First-principles data

monoclinic GaBiO$_3$ (P2$_1$/c, no. 14), Zn-on-Ga substitution, 1 in every 8 substituted / WC / theoretical widest gap near the Fermi level 2.701 eV / theoretical gap between filled and empty levels 0.294 eV
zincblende boron monophosphide, Br-on-P substitution, 1 in every 27 substituted / DD-r2SCANH (remark: doubtful: the moment doesn't fit the electron count, so bands are partly filled on this k-mesh) / theoretical widest gap near the Fermi level 0.865 eV / theoretical gap between filled and empty levels 0.000 eV / net spin moment of the cell 0.750 μB / largest spin moment on one atom 0.039 μB; vs experiment: undoped BP (F-43m): band gap 2.0 eV (300 K)
InGaAs2 (Pmm2), Al substituting for In (site 1 of 2), 1 in 6 / GW (G0W0@HSE06) / theoretical widest gap near the Fermi level 1.078 eV / theoretical gap between filled and empty levels 1.078 eV; vs experiment: Ga0.5In0.5As (alloy): band gap 0.8 eV (polycrystal, 100 K, direct, n = 5e16 to 2.5e18 cm-3, photoconductivity)
MgSnC2O6 (R-3), neutral C vacancy, 40-atom cell / DSH / theoretical widest gap near the Fermi level 3.253 eV / theoretical gap between filled and empty levels 1.737 eV
tetragonal ZnMgSi$_2$P$_4$ (I$\bar{4}$, no. 82), Au-on-Zn substitution, 1 in every 5 substituted / HSE06 / theoretical widest gap near the Fermi level 1.039 eV / theoretical gap between filled and empty levels 0.412 eV / net spin moment of the cell 1 μB / largest spin moment on one atom 0.175 μB
MgPbSnSe3 (P3m1), Ga substituting for Sn, 1 in 4 / AK13 (remark: doubtful: the moment doesn't fit the electron count, so bands are partly filled on this k-mesh) / theoretical widest gap near the Fermi level 0.770 eV / theoretical gap between filled and empty levels 0.000 eV
LiNbO3-type ZnSnO3 (R3c) / WC / theoretical widest gap near the Fermi level 1.220 eV / theoretical gap between filled and empty levels 1.220 eV; vs experiment: band gap 3.4 eV
rhombohedral diarsenic tritelluride, Pb-on-Te substitution (3-fold site), 1 in every 21 substituted / HSE06+D3(BJ) / theoretical widest gap near the Fermi level 0.291 eV / theoretical gap between filled and empty levels 0.000 eV; vs experiment: undoped As2Te3 (C2/m): band gap 1.0 eV (298 K)